crystal	space group	case	theory	remark	result	experiment
SrPtCuAs2(100)	P4/nmm, no. 129	slab thickness = 8.7 Å	GGA-PBEsol	-	work function 3.97 eV	-
MgLaRhGe2(100)	I-4m2, no. 119	slab thickness = 10.4 Å	HSEsol	-	density of states within about 0.2 eV of the Fermi level 0.451 states/eV per atom	-
NiAl	P-3m1	In substituting for Al (next to 9 Al and 3 Ni), 1 in 27	GGA-PBEsol	-	lattice constant a 2.687 Å; lattice constant c 12.40 Å; mean distance from the doped site to its 12 nearest neighbours 2.734 Å; change in volume per atom 1.397 %	-
RhPtNi2(100)	I-4m2, no. 119	slab thickness = 3.6 Å	TASK	-	computed band gap 0.00 eV	-
Al3B2As5(100)	Imm2, no. 44	slab thickness = 5.6 Å	HSE06 hybrid DFT	-	computed smallest direct gap 0.677 eV	-
InSb2Se	R3m, no. 160	two-dimensional structure, 3-layer	HSE06+D3(BJ)	doubtful	work function 5.38 eV	-
tantalum (Ta)	Im-3m, no. 229	-	PET-OMat-S (machine-learned potential)	-	volume 18.2 Å³/atom	volume = 18.06 Å³/atom (diffraction)
lead telluride (PbTe)	-	(11-20)-cut slab, thickness t ≈ 11 Å	HISS	-	ionization potential 4.54 eV	-
CuHf2Bi3	P-4m2	neutral Hf interstitial, 24-atom cell, from the pure elements	r2SCAN meta-GGA	-	formation energy 1.37 eV	-
rhombohedral europium oxyfluoride(0001)	-	slab thickness = 12.8 Å	GGA-PBEsol	-	mean distance to the nearest neighbour 2.346 Å; distance between the film's outermost nuclei 11.05 Å; shortest distance between two atoms 2.293 Å	-
Pb5S2I6	C2/m, no. 12	two-dimensional structure, 1L nanosheet	rVV10	-	ionization potential 6.03 eV	-
Mg2Cd3Se2Te3(100)	I-4m2, no. 119	slab thickness = 6.7 Å	PET-OMat-S+D3(BJ) (machine-learned potential)	-	surface energy 0.46 J/m2	-